Computed values

In the lab, MgTa2O6 (P42/mnm) shows an optical gap of 4.28 eV (at an unstated temperature, from the absorption edge in transmission, on a single crystal). At the PBE0@PBE level, a (001)-oriented trirutile-type magnesium ditantalate surface (t_film = 13.8 Å) shows a computed smallest direct gap of 5.402 eV.
According to HSE06@PBE, a sheet of In3Ga3S2Se4 (Cm) (1 layer) has a computed smallest direct gap of 2.593 eV.
In experiments on BN (hexagonal (layered), P63/mmc), the smallest direct gap is 6.42 eV (film, 300 K, photocurrent excitation spectroscopy). According to rVV10, r-boron nitride (R3m) has a computed smallest direct gap of 4.694 eV.
According to HSE06@PBE, a (11-20)-oriented AlGaPAs surface (P3m1) (t_film = 5.9 Å) has a computed smallest direct gap of 1.759 eV.
Experiment gives Si (Fd-3m) a smallest direct gap of 3.4 eV (diamond, approximate). At the r2SCAN level, Si (elemental silicon) shows a computed smallest direct gap of 2.757 eV.
According to LDA, the (110) surface of HfSiO4 (I41/amd) (11.6 Å film) has a computed smallest direct gap of 4.453 eV.
At the HSE06@PBE level, SrLaGaO4 (strontium lanthanum gallate) (I4mm) shows a computed smallest direct gap of 5.469 eV.
Experiment gives bulk SnO2 (P42/mnm) a band gap of 3.5 eV (approximate). At the HSE06@PBE level, a (001)-oriented rutile tin(IV) oxide surface (t_film = 4.8 Å) shows a computed smallest direct gap of 2.280 eV.
According to HSE06, the (11-20) surface of InGaAlAs3 (P3m1) (4.2 Å film) has a computed smallest direct gap of 2.450 eV.
Measurements on bulk SiC (cubic, F-43m) find a smallest direct gap of 6.0 eV (300 K). According to HSE06@PBE, a (10-10)-oriented wurtzite carborundum surface (H-passivated thin film, t = 16.1 Å) has a computed smallest direct gap of 3.884 eV.
According to WC, a (11-20)-oriented ordered ZnS0.5Te0.5 surface (R3m) (t_film = 8.1 Å) has a computed smallest direct gap of 1.909 eV.
At the HSEsol level, a (001)-oriented ordered Hf0.5Ti0.5O2 surface (P2/c) (t_film = 10.1 Å) shows a computed smallest direct gap of 3.708 eV.
At the HSE06@PBE level, the (110) surface of RbNaClI (P4mm) (12.9 Å film) shows a computed smallest direct gap of 4.871 eV.
Experimentally, bulk ZnP2 (P41212) has a smallest direct gap of 2.46 eV (optical spectra). At the HSE06@PBE level, the (001) face of ZnP2 (zinc diphosphide) (P4_12_12) (t_film = 9.2 Å) shows a computed smallest direct gap of 2.429 eV.
According to r²SCAN+D3(BJ), a (100) slab of MgSiO3 (magnesium metasilicate) (film thickness ~12 Å, plane indexed on the ordered lattice) has a computed smallest direct gap of 5.479 eV.
According to HSE06@PBE, a sheet of SnSSe (Cm) (1 layer) has a computed smallest direct gap of 1.622 eV.
At the GLLB-SC level, a (11-20)-oriented CdPbSTe surface (R3m) (t_film = 6.4 Å) shows a computed smallest direct gap of 3.340 eV.
According to HSE06@PBE, a (110) slab of InP (indium monophosphide) (t ≈ 13 Å, outermost P atoms replaced with As) has a computed smallest direct gap of 1.452 eV.
According to vdW-DF-C09, a (010)-oriented Bi4PO4Cl surface (C2/m) (t_film = 3.8 Å) has a computed smallest direct gap of 0.985 eV.
According to LDA, an isolated sheet of Ga4In2Se3S3 (Cm) (N = 2 layers) has a computed smallest direct gap of 1.413 eV.
Experiment gives bulk Sb2S3 (Pnma) a smallest direct gap of 1.72 eV (single crystal, optical absorption). According to PBE+D3, an isolated sheet of Sb2S3 (diantimony trisulfide) (R-3m) (N = 3 layers) has a computed smallest direct gap of 0.451 eV.
Experiment gives bulk GaAs0.5Sb0.5 (alloy, F-43m) a band gap of 0.81 eV. According to revPBE, a (11-20)-oriented CuPt-type GaAs0.5Sb0.5 surface (t_film = 8.3 Å) has a computed smallest direct gap of 1.077 eV.
At the PBE0@PBE level, SnGeS4 (P2/m) shows a computed smallest direct gap of 2.468 eV.
At the HSE06 level, a (11-20)-oriented ordered Ga0.6Al0.4P surface (R3m) (t_film = 7.8 Å) shows a computed smallest direct gap of 2.413 eV.